First-principles data

## ordered Zr$_{0.25}$Ti$_{0.75}$N [R$\bar{3}$m], +3% biaxial strain in the (0001) plane, other dimensions held
PET-OMat-S (machine-learned potential) results
energy relative to the unstrained cell: 31.77 meV/atom
mean in-plane stress, positive in tension: 15.65 GPa

## ordered Cd$_{0.5}$Hg$_{0.5}$Te [P$\bar{4}$m2]
r2SCAN+D3(BJ) results
elastic constant C33: 52.84 GPa
elastic constant C44: 19.89 GPa
Poisson's ratio (Hill average): 0.355
longitudinal speed of sound in a polycrystal: 3.008 km/s
transverse speed of sound in a polycrystal: 1.427 km/s
elastic Debye temperature: 146.3 K

## RhCo$_{3}$Pt [R3m], +1.6% biaxial strain in the (0001) plane, other dimensions held
DFT (LDA) results
density of states within about 0.2 eV of the Fermi level: 1.383 states/eV per atom
spin polarisation near the Fermi level: -28.27 %
largest spin moment on one atom: 1.712 μB

## ScNiO$_{3}$ [P4mm], at 6 GPa
DFT-PBEsol results
change in volume: -4.074 %

## ordered Sn$_{0.1}$Si$_{0.4}$Ge$_{0.5}$ [I$\bar{4}$m2], -1.2% biaxial strain in the (001) plane
PET-OMat-S (machine-learned potential) results
volume: 23.0 Å³ per atom

## pyrite-type RuO$_{2}$
DFT-r2SCAN results
volume: 9.4 Å³ per atom
measured: RuO2 (P42/mnm): volume 10.45 Å³/atom (diffraction)

## thiospinel ZnCr$_{2}$S$_{4}$
r2SCAN+rVV10 results
volume: 17.7 Å³ per atom
measured: volume 17.72 Å³/atom (diffraction)

## ScAlAs$_{2}$ [P4/mmm]
DFT-r2SCAN results
remark: doubtful
density of states within about 0.2 eV of the Fermi level: 0.167 states/eV per atom

## SnSiCO6 [P2]
SevenNet-0+D3(BJ) (machine-learned potential) results
energy of formation: -1.68 eV per atom

## NaHNb$_{2}$O$_{6}$ [R3]
HSEsol results
calculated band gap: 4.23 eV

## Ca$_{6}$P$_{3}$Br$_{2}$Cl [P31m]
vdW-DF2 results
volume: 31.2 Å³ per atom

## In$_{3}$Ga$_{2}$AlN$_{6}$ [P3m1], +1% uniaxial strain along [0001]
DFT-PBEsol results
mean transverse strain: -0.237 %

## ZnGeTe2 [R-3m]
PET-MAD-S 1.6 (machine-learned potential) results
remark: without LO-TO splitting
top optical phonon: 177 cm⁻¹

## Ge$_{2}$SiC [P3m1], +3% biaxial strain in the (0001) plane
DFT (LDA) results
calculated band gap: 0.00 eV

## GaAl$_{2}$N$_{2}$As [P3m1]
PET-OMat-S (machine-learned potential) results
energy of formation: -0.48 eV per atom

## In$_{2}$GaP$_{2}$As [I$\bar{4}$m2]
DFT-r2SCAN results
bulk modulus: 70 GPa